{"formula": "Fr2Tl2I3Br", "sg": "Pm", "case": "-2% uniaxial strain along [001]", "xc": "HSE06", "calculated direct gap E_g,dir [eV]": 3.754}
{"formula": "tetragonal Cs2CdGeS4", "sg": "I-4, No. 82", "xc": "AM05", "calculated direct gap E_g,dir [eV]": 2.123}
{"formula": "4H-GaSe", "experimental value": "GaSe (P63mc): band gap = 3.5 eV (film, 1 layer, 77 K, scanning tunnelling spectroscopy)", "xc": "RS-DDH", "calculated direct gap E_g,dir [eV]": 1.897}
{"formula": "orthorhombic Pb3CaTe4", "sg": "Cmmm, No. 65", "xc": "HSE12s+SOC", "calculated direct gap E_g,dir [eV]": 0.190}
{"formula": "orthorhombic InGa3NP2As", "sg": "Pmm2, No. 25", "case": "(001) plane strained biaxially by +1.5%", "xc": "HSE06", "calculated direct gap E_g,dir [eV]": 0.715}
{"formula": "orthorhombic Cu2CdSnS2Se2", "sg": "Fmm2, No. 42", "xc": "rMGGAC", "calculated direct gap E_g,dir [eV]": 0.356}
{"formula": "orthorhombic CdMgS2", "sg": "Pmn2_1, No. 31", "xc": "HSE06", "calculated direct gap E_g,dir [eV]": 3.042}
{"formula": "monoclinic Mg2ZnCdSe4", "sg": "Cm, No. 8", "case": "(010) in-plane biaxial strain of +3%, no out-of-plane cell relaxation", "xc": "HSE06", "calculated direct gap E_g,dir [eV]": 2.280}
{"formula": "rhombohedral BeCd2ZnTe4", "sg": "R3m, No. 160", "xc": "r2SCAN+D4", "calculated direct gap E_g,dir [eV]": 1.538}
{"formula": "orthorhombic Mg3Hf2TiIr3Al3", "sg": "Imm2, No. 44", "case": "(001) plane strained biaxially by -0.75%", "xc": "HSE06", "calculated direct gap E_g,dir [eV]": 1.808}
{"formula": "orthorhombic PbGeSiN4", "sg": "Imma, No. 74", "case": "lattice fixed to that of SnGeSiN4", "xc": "HSE06", "calculated direct gap E_g,dir [eV]": 1.500}
{"formula": "trigonal Na3In3SeS5", "sg": "P31m, No. 157", "case": "under 1 GPa pressure", "xc": "DD-r2SCANH", "calculated direct gap E_g,dir [eV]": 3.587}